Simulation summary

Pb4SSe2Te (space group Cmmm) by DFT (LDA) → G_VRH 33.67 GPa, Hill Young's modulus EH 84.51 GPa, Poisson's ratio from the Hill-averaged bulk and shear moduli 0.255, isotropic aggregate VP 3.444 km s⁻¹, polycrystalline shear wave velocity 1.975 km s⁻¹, Debye temperature derived from elastic moduli 216.2 K
PZT 50/50 (space group Cm), biaxial ε∥ = -1.5%, (010) plane by HISS → lowest zone-centre optic mode frequency (negative when imaginary) 32.98 cm-1
Ti2Zn3Ga (space group Pmm2) by BLYP → volume 16 Å^3/atom
Co2AlGe2 (space group P-3m1), +2% equibiaxial strain in (0001), other strain components zero by DFT (r2SCAN) → density of states N(E) averaged over approximately EF ± 0.2 eV 0.375 states/eV per atom, ΔE vs. the undeformed cell 9.827 meV/atom, mean in-plane stress (negative in compression) 5.766 GPa
lithium oxide (space group Pnma) by r2SCAN+D4 → volume 7 Å^3/atom [measured: Li2O (Fm-3m): volume = 8.23 Å³/atom (diffraction)]
HfTiNi3W (space group R3m) by PET-OMat-S (machine-learned potential) → polycrystalline shear wave velocity 2.313 km s⁻¹, Debye temperature derived from elastic moduli 317.6 K
Cu2In2STeSe2 (space group C2) by MS1 → volume 25 Å^3/atom
La2PdZnAs2O2 (space group P-4m2), +0.8% axial strain in the [100] direction by hybrid DFT (HSE06) → density of states N(E) averaged over approximately EF ± 0.2 eV 0.341 states/eV per atom, ΔE vs. the undeformed cell 0.424 meV/atom, longitudinal stress in uniaxial tension (+) or compression (−) 0.851 GPa